compound  space group  case  experimental value  method  remark  result
orthorhombic RhAg2Sc3Ge3  Amm2  -  -  SevenNet-l3i5 (machine-learned potential)  -  Debye temperature Θ_D from the average sound velocity 298.1 K
ScFeGe  P4/nmm  -  ScFeGe (hexagonal Fe2P-type, P-62m): ordered moment = 0.53 μB (single crystal, for Fe, 4 K, single-crystal neutron diffraction)  r²SCAN+rVV10  -  density of states within about 0.4 eV of the Fermi energy 0.561 states/eV per atom; spin polarization near the Fermi level -37.71 %; max. atomic spin moment m_s 2.903 μ_B
monoclinic CoK2F2Br2  C2/m  -  -  r²SCAN0  -  computed max. energy gap near E_F 6.155 eV; computed energy gap between occupied and unoccupied states 6.155 eV; max. atomic spin moment m_s 2.764 μ_B
monoclinic Zn3Mg2Se2Te3  Cm  aluminum-for-zinc substitution (site 1 of 3), 1 in 9  -  MACE-MPA-0 (machine-learned potential)  -  substitution energy E_sub 0.4 eV
MgNi3  P63/mmc  (0001) surface, 6.2 Å film  -  PBEsol  -  mean nearest-neighbour distance 2.468 Å; distance between the top and bottom atomic planes of the slab 4.657 Å; closest atom–atom distance 2.438 Å
Hf2Fe3Al  P63/mmc  Mo substituting for Hf, 1 in 12  -  PBEsol+SOC  -  density of states within about 0.4 eV of the Fermi energy 0.722 states/eV per atom; net magnetic moment of the simulation cell (spin only) 21.28 μ_B; max. atomic spin moment m_s 1.454 μ_B; max. abs. orbital moment on a single atom 0.047 μ_B
(110) tetragonal Ag8Sc surface  I4/mmm  6.1 Å film  -  HSE06  -  computed energy band gap 0.0 eV
cubic Ni3Sb  Pm-3n  neutral nitrogen interstitial, 32-atom cell  -  r2SCAN  -  density of states within about 0.4 eV of the Fermi energy 0.814 states/eV per atom
fct PtFe  -  copper-for-iron substitution, 1 in 16  -  r2SCAN  -  substitution energy E_sub 0.3 eV
(11-20) rhombohedral Ba3As surface  R-3m  4.6 Å film  -  r2SCAN  -  mean nearest-neighbour distance 3.485 Å; distance between the top and bottom atomic planes of the slab 2.511 Å; closest atom–atom distance 3.047 Å
tetragonal Cu6ScSi2  P4/mmm  lutetium-for-scandium substitution, 1 in 4  -  SOGGA  doubtful: it includes the strain energy of another functional's geometry  substitution energy E_sub -0.1 eV
monoclinic GaIn2Te2Se  C2  -  -  r²SCAN+D3(BJ)-ATM+SOC  -  density of states within about 0.4 eV of the Fermi energy 0.377 states/eV per atom